β-Si3N4, -2.25% (10-10) biaxial strain
functional: HSE06@PBE
theoretical band gap: 5.94 eV
measured: unstrained Si3N4 (amorphous): band gap = 5.0 eV (stoichiometric)

RbC8 (P6/mmm, hexagonal), -1.5% (0001) biaxial strain
functional: PBE+D3(BJ)
theoretical band gap: 0.00 eV
measured: unstrained RbC8 (Fddd): band gap = 0 eV (a metal, no gap)

InGaPSb (Pmm2, orthorhombic), +1% (001) biaxial strain
functional: PBEsol
theoretical band gap: 0.00 eV

Bi2RuFeO6 (R3, rhombohedral), [0001] axis strained uniaxially by +1.5%
functional: PBE
theoretical band gap: 0.00 eV

ordered Cd0.5Zn0.5S (P-4m2, tetragonal)
functional: HSE06@PBE
theoretical band gap: 2.34 eV

InAuO (P4/mmm, tetragonal)
functional: PBEsol+SOC
theoretical band gap: 0.00 eV

BiSbSeTe2 (Cm, monoclinic)
functional: HSE06
remark: doubtful: the step to a band edge, which was taken from another method's bands, may not hold here
theoretical band gap: 0.35 eV

ordered Ge0.25Si0.75 (P3m1, trigonal), +2.4% (0001) biaxial strain
functional: PBE0@PBE
theoretical band gap: 1.35 eV

BP (P6_3/mmc, hexagonal)
functional: r2SCAN+rVV10
remark: doubtful: the gap is so narrow that the bands may be crossed or inverted
theoretical band gap: 0.12 eV
measured: BP (adamantine, F-43m): band gap = 2.0 eV (300 K)

Mg3CdZn2S6 (P3m1, trigonal)
functional: HSE06@PBE
theoretical band gap: 2.87 eV

NbW3O8 (Cm)
functional: PBEsol
theoretical band gap: 0.00 eV

MgCdSnGeO6 (R3, rhombohedral), [1-100] axis strained uniaxially by +1%
functional: HSE06@PBE
theoretical band gap: 3.15 eV

SnP (I4mm)
functional: BLYP
theoretical band gap: 0.00 eV

ordered Hf0.5Zr0.5Se2 (R-3m, rhombohedral)
functional: r2SCAN
theoretical band gap: 0.00 eV

CsTlF3 (Fm-3m), -0.8% biaxial strain in the (110) plane
functional: PBE
theoretical band gap: 2.17 eV

K5Sr2As3 (I4/mmm, tetragonal)
functional: LDA
remark: doubtful: the gap is so narrow that the bands may be crossed or inverted
theoretical band gap: 0.06 eV

Sr2HfFeO6 (Fm-3m, cubic)
functional: AM05
theoretical band gap: 0.00 eV

K2Na2H4SeS3 (Cm, monoclinic), shear strain of +6.75% between the [100] and [010] directions
functional: r2SCAN
theoretical band gap: 3.47 eV

SnLa2TiO6 (R-3, rhombohedral)
functional: HSE06
theoretical band gap: 2.02 eV

Tl3GeF7 (P4/mbm, tetragonal)
functional: r2SCAN
theoretical band gap: 3.94 eV

MgZnSi2O6 (Cm), +1% uniaxial strain along [010]
functional: optB88-vdW
theoretical band gap: 3.72 eV

GeSi5N8 (Pm), +1% biaxial strain in the (001) plane
functional: mBJ
theoretical band gap: 5.36 eV

ordered Hf0.5Ti0.5O2 (Pmma, orthorhombic), ordered Pmma structure with 100% unlike-atom pairs
functional: PBEsol
theoretical band gap: 2.61 eV
measured: Hf0.5Ti0.5O2 (orthorhombic, Pbcn): optical gap = 3.42 eV (film, annealed, indirect allowed transition, XPS Hf:Ti 0.38:0.62, optical absorption)

MgCdZn2O4 (Pm, monoclinic)
functional: HSE06@PBE
theoretical band gap: 2.43 eV

MgCr2O4 (I4_1/amd, tetragonal)
functional: HSE06
theoretical band gap: 4.46 eV
measured: MgCr2O4 (Fd-3m): band gap = 2.98 eV (nanostructure)

sphalerite ZnSe
functional: r2SCAN
theoretical band gap: 1.91 eV
measured: band gap = 2.67 eV (zincblende)

BaRu2Sb2S (P4/mmm, tetragonal)
functional: r2SCAN
theoretical band gap: 0.00 eV

Hf2Pb3C3Sn2 (R3m)
functional: r2SCAN
theoretical band gap: 0.00 eV

WMoGeSi3 (Amm2, orthorhombic), -2.25% strain along [001], no Poisson relaxation
functional: PBE
theoretical band gap: 0.00 eV

TiSe2O6 (P21/c)
functional: PBE
theoretical band gap: 2.52 eV

LaScTaNbO8 (P2, monoclinic)
functional: r2SCAN
theoretical band gap: 4.02 eV

Cd2SiO4 (I4/mmm)
functional: PBE
theoretical band gap: 0.44 eV